DFT results

According to HSEsol, Rh4Ni [R-3m] has a calculated band-gap energy of 0.00 eV.
According to PET-OMAD-S (machine-learned potential), InGa3P2As2 [R3m] (under an applied pressure of 8 GPa) has a K_0 of 102 GPa.
At the GGA-PBEsol level, CuCd2AlTe4 [I-42m] (remark: doubtful) shows a static dielectric constant of 12.1.
At the HSE06 level, Cs2Hg2Te3 [C2/m] (+1.5% [100]/[010] shear strain) shows a mean nearest-neighbour distance of 3.086 angstrom, a shortest Te nearest-neighbour distance of 2.823 angstrom and a d_max from Te to its first coordination shell of 3.045 angstrom.
According to r²SCAN, SrZrN2 [I-42d] (under an applied pressure of 3 GPa) has a hole effective mass (harmonic mean over directions) of 1.069 m_0.
At the SCAN level, Sc3AsSeS [Imm2] (-1.5% biaxial strain in the (001) plane) shows a calculated band-gap energy of 0.00 eV.
At the HSE12s level, Fe3Co2PdNi6 [Pmm2] (remark: doubtful: the cell isn't fully relaxed) shows an electronic density of states near the Fermi level (within about 0.4 eV) of 0.333 states/eV per atom, a spin polarization near E_F of -32.62 % and a maximum local spin moment of 3.640 Bohr magnetons.
At the r²SCAN level, cobalt metagermanate [R32] (spins antiparallel between neighbouring (10-10) planes) shows a maximum local spin moment of 2.582 Bohr magnetons and an E − E(FM start) of 0.81 meV per Co atom. In the lab, CoGeO3 (C2/c) shows an ordered moment of 2.86 μB (single crystal, for Co, 3 K, single-crystal neutron diffraction).